| crystal | space group | system | functional | remark | result | experiment |
|---|---|---|---|---|---|---|
| ordered In0.8Ga0.2Sb | R3m, #160 | - | LAK | doubtful | near-Fermi-level density of states (DOS, window half-width ≈ 0.2 eV) 0.016 states/eV per atom | - |
| ordered ZrS1.5Se0.5 | R3m, #160 | - | optB88-vdW | doubtful | near-Fermi-level density of states (DOS, window half-width ≈ 0.2 eV) 0.196 states/eV per atom | - |
| Ni5CoSi2Ge | Amm2 | on the lattice of Pd5CoSi2Ge | DFT-PBEsol | - | near-Fermi-level density of states (DOS, window half-width ≈ 0.2 eV) 0.672 states/eV per atom | - |
| NbBiBa2O6 | P4/mmm, #123 | pressure: 6 GPa | WC | - | near-Fermi-level density of states (DOS, window half-width ≈ 0.2 eV) 0.130 states/eV per atom | - |
| Pt3NiSi4 | Pm | - | AM05 | - | near-Fermi-level density of states (DOS, window half-width ≈ 0.2 eV) 0.279 states/eV per atom | - |
| Ta2ZrC2Si | P-3m1, #164 | - | DFT-PBEsol | - | near-Fermi-level density of states (DOS, window half-width ≈ 0.2 eV) 0.596 states/eV per atom | - |
| TaC | P-62m | on the lattice of TaN | DFT-PBE | - | near-Fermi-level density of states (DOS, window half-width ≈ 0.2 eV) 0.667 states/eV per atom; ħω_p (directional average) 3.269 eV; intraband plasma energy for polarisation parallel to the basal plane 3.270 eV; free-carrier plasma energy in the c direction 3.266 eV; ρ0λ averaged over transport directions 10.71 10⁻¹⁶ Ω m²; in-plane ρλ product 11.46 10⁻¹⁶ Ω m² | unstrained TaC (Fm-3m): plasma energy = 7.9 eV (fit to optical phase data) |
| Ge2Ga2Te5 | P-3m1 | - | revTPSS | - | near-Fermi-level density of states (DOS, window half-width ≈ 0.2 eV) 0.356 states/eV per atom | - |
| Zr2Hf3C4N | Cm, #8 | under biaxial strain of -1% in the (100) plane | DFT-PBEsol | - | near-Fermi-level density of states (DOS, window half-width ≈ 0.2 eV) 0.165 states/eV per atom; strain energy Es 4.522 meV per atom; direction-averaged in-plane stress σip (positive for tension) -5.895 GPa | - |
| GaIn4AsSb4 | R-3m, #166 | pressure: 2 GPa | DFT (LDA) | doubtful | near-Fermi-level density of states (DOS, window half-width ≈ 0.2 eV) 0.555 states/eV per atom | - |
| C15 Mo2Zr | - | +1.6% biaxial (001) strain at constant perpendicular cell length | DFT-PBEsol | - | near-Fermi-level density of states (DOS, window half-width ≈ 0.2 eV) 0.564 states/eV per atom; strain energy Es 12.31 meV per atom; direction-averaged in-plane stress σip (positive for tension) 6.599 GPa | - |
| Bi2FeSe4 | - | ultrathin sheet, +1.5% in-plane biaxial strain | revPBE | - | near-Fermi-level density of states (DOS, window half-width ≈ 0.2 eV) 0.479 states/eV per atom; spin polarisation near the Fermi level -88.46 %; largest atomic spin magnetic moment 3.297 Bohr magnetons | - |
| ScCrInC | P-6m2 | on the lattice of ScNbInC | DFT (r2SCAN) | - | near-Fermi-level density of states (DOS, window half-width ≈ 0.2 eV) 0.495 states/eV per atom; spin polarisation near the Fermi level -9.73 %; largest atomic spin magnetic moment 2.580 Bohr magnetons | - |
| PbSiCSn | R3m, #160 | at the lattice parameters of GeSiCSn | rev-vdW-DF2 | - | near-Fermi-level density of states (DOS, window half-width ≈ 0.2 eV) 0.327 states/eV per atom | - |
| RuWN | P4/nmm, #129 | +1.2% uniaxial deformation along [100] | DFT (LDA) | - | near-Fermi-level density of states (DOS, window half-width ≈ 0.2 eV) 0.709 states/eV per atom | - |
| B2 WMo | Pm-3m | started as CsCl type | DFT-PBEsol | - | near-Fermi-level density of states (DOS, window half-width ≈ 0.2 eV) 0.539 states/eV per atom; isotropic shear modulus μ (Hill approximation) 142.9 GPa; Young's modulus E in the Hill approximation 370.1 GPa; second-order elastic constant C11 521.6 GPa; second-order elastic constant C12 190.9 GPa; second-order elastic constant C44 129.6 GPa | - |
| NiSe | P42/mmc, #131 | +3% uniaxial deformation along [001] | LDA+SOC | doubtful: the average over energy may be far from the value at the Fermi level itself, and can even change the other way | near-Fermi-level density of states (DOS, window half-width ≈ 0.2 eV) 0.740 states/eV per atom | - |
| CuCoRu2 | Pmmm, #47 | under biaxial strain of +3% in the (001) plane | DFT-PBE | doubtful | near-Fermi-level density of states (DOS, window half-width ≈ 0.2 eV) 1.368 states/eV per atom; average electron speed at the Fermi level 2.920 10⁵ m/s | - |
| GeHfCSn | P3m1, #156 | - | DFT (LDA) | - | near-Fermi-level density of states (DOS, window half-width ≈ 0.2 eV) 0.492 states/eV per atom | - |
| Ru2TaTi | P4/mmm, #123 | - | LAK | - | near-Fermi-level density of states (DOS, window half-width ≈ 0.2 eV) 0.626 states/eV per atom; average electron speed at the Fermi level 3.521 10⁵ m/s | - |
| monoclinic TiO | - | under biaxial strain of -1% in the (001) plane | GFN1-xTB (tight binding) | doubtful: it relaxed to a cell whose proportions differ from the given one's by over 8% | near-Fermi-level density of states (DOS, window half-width ≈ 0.2 eV) 1.284 states/eV per atom; strain energy Es 1.262 meV per atom; direction-averaged in-plane stress σip (positive for tension) -1.990 GPa | - |
| NiZrGe2Si2 | F222, #22 | - | DFT (LDA) | - | near-Fermi-level density of states (DOS, window half-width ≈ 0.2 eV) 0.556 states/eV per atom | - |
| AlZn | R-3m, #166 | - | DFT (r2SCAN) | - | near-Fermi-level density of states (DOS, window half-width ≈ 0.2 eV) 0.290 states/eV per atom; average electron speed at the Fermi level 14.97 10⁵ m/s | - |
| Sn2GeSi | Cm | - | WC | - | near-Fermi-level density of states (DOS, window half-width ≈ 0.2 eV) 0.371 states/eV per atom; average electron speed at the Fermi level 9.308 10⁵ m/s | - |